formula; space group; case; functional; remark; result; measured
AlEu2Si; C2/c, no. 15; -; PBE+U; -; "lattice constant a 12.80 Å; lattice constant b 6.497 Å; lattice constant c 12.02 Å; β of the conventional cell 118.1 °"; -
calcium fluoride (CaF2); Fm-3m, no. 225; +3% strain applied along the [001] axis; r2SCAN+D3(BJ); -; "energy relative to the unstrained cell 4.972 meV/atom; uniaxial stress, positive in tension 4.394 GPa"; -
BiSb; R3m; -; PBE+D3(BJ); doubtful: the gap is so narrow that the bands may be crossed or inverted; computed smallest direct gap 0.369 eV; -
Si8C7Ge; Pm, no. 6; -1.5% strain applied along the [010] axis; PET-OMAD-S (machine-learned potential); -; "energy relative to the unstrained cell 2.751 meV/atom; uniaxial stress, positive in tension -5.238 GPa"; -
Se3As2S11; P-1, no. 2; -; PBE+D3(BJ); -; "lattice constant a 7.760 Å; lattice constant b 9.552 Å; lattice constant c 11.08 Å; density 3.422 g/cm³; mean distance to the nearest neighbour 2.196 Å; shortest distance from As to its first shell of neighbours 2.139 Å"; -
PbBa2GeF12; C2/m, no. 12; -; PBEsol; -; mean electron effective mass 1.23 electron masses; -
Mn4SeTe3; P4mm, no. 99; -; rev-vdW-DF2; -; largest spin moment on one atom 3.568 μB; -
Zr2LaNaO6; P4/mmm, no. 123; 16 GPa; HSE06+D3(BJ)-ATM; -; computed band gap 4.82 eV; -
CaRb2H4; I4/mmm, no. 139; -; rVV10; -; volume 20.6 Å³ per atom; volume = 21.43 Å³/atom (diffraction)
InScYN3; P3m1, no. 156; -; r2SCAN+D3(BJ); doubtful; hole mass (harmonic mean over directions) 0.434 m_e; -
SrBa3O4; Pm-3m, no. 221; -; PBE; -; "lattice constant a 5.485 Å; density 5.671 g/cm³; mean distance to the nearest neighbour 2.743 Å; shortest distance from O to its first shell of neighbours 2.743 Å; longest distance from O to its first shell of neighbours 2.743 Å"; -
Hg2Mn6CN; P4/mmm, no. 123; -; revPBE; doubtful: it includes the strain energy of another functional's geometry; formation energy -0.17 eV per atom; -
SnPb2Se3; Pmmm, no. 47; 1.5 GPa; PBEsol; -; density of states within about 0.4 eV of the Fermi level 0.401 states/eV per atom; -
Ni5Pt; Cmmm, no. 65; nonmagnetic calculation; PBE; -; volume 11.7 Å³ per atom; -
hexagonal boron nitride; -; under biaxial strain of -3% in the (0001) plane; PBE+rVV10L; doubtful; hole mass (harmonic mean over directions) 0.888 m_e; -
marcasite-type ruthenium diarsenide; Pnnm, no. 58; +1.5% strain applied along the [010] axis; SevenNet-l3i5 (machine-learned potential); -; "energy relative to the unstrained cell 1.856 meV/atom; uniaxial stress, positive in tension 2.356 GPa"; -
LiSbS2; P3m1, no. 156; -; r2SCAN; -; volume 25.6 Å³ per atom; -
Cs2PdI6; Fm-3m; -; PET-OMat-S (machine-learned potential); -; volume 44.0 Å³ per atom; -
hexagonal close-packed platinum; -; under biaxial strain of +4.5% in the (0001) plane; PBEsol; -; volume 15.6 Å³ per atom; unstrained Pt (Fm-3m): volume = 15.09 Å³/atom (diffraction)
vanadium disulfide (VS2); P-3m1, no. 164; -; PBE+D3(BJ); -; volume 16.0 Å³ per atom; -
Ga2Co3La; P6/mmm, no. 191; -; PBE; -; formation energy -0.33 eV per atom; -
Al2InBN4; Cm, no. 8; -; r2SCAN+rVV10; -; computed smallest direct gap 2.028 eV; -
AlIn3B2N6; Cm, no. 8; -; r2SCAN; -; hole mass (harmonic mean over directions) 0.430 m_e; -
Al4PtRhMo2; R-3m, no. 166; 12 GPa; PBEsol; -; computed band gap 0.00 eV; -
NiCoSi4; I41/amd, no. 141; +1.6% strain applied along the [110] axis; PBE; -; volume 13.1 Å³ per atom; -
Fe4NiCo3; Im-3m, no. 229; -1.5% strain applied along the [001] axis; EAM (force field); -; volume 11.4 Å³ per atom; -
Pt2Si; I4/mmm; -; PBE; -; "resistivity times mean free path, ρλ (in the basal plane) 17.58 10⁻¹⁶ Ω m²; resistivity times mean free path, ρλ (along c) 6.525 10⁻¹⁶ Ω m²"; -
Sn2CsCl5; I4/mcm, no. 140; under biaxial strain of -1% in the (001) plane; PET-OMat-S (machine-learned potential); -; "energy relative to the unstrained cell 0.503 meV/atom; mean in-plane stress, positive in tension -0.250 GPa"; -
BiGaLu2O6; P-6m2, no. 187; -; MACE-MPA-0+D3(BJ) (machine-learned potential); without LO-TO splitting; highest zone-center phonon frequency 719 cm⁻¹; -
In3GaAl2N6; P3m1; -; LDA; doubtful: the gap is so narrow that the bands may be inverted; mean electron effective mass 0.10 electron masses; -
indium nitride (InN); P-6m2, no. 187; 3 GPa; GFN1-xTB (tight binding); -; bulk modulus 123 GPa; InN (wurtzite, P63mc) at ambient pressure: bulk modulus = 140 GPa (300 K, adiabatic, derived from measured elastic constants)
V3TiO8; P2/m, no. 10; under biaxial strain of +0.5% in the (001) plane; LDA; -; net magnetic moment 0.25 μB per atom; -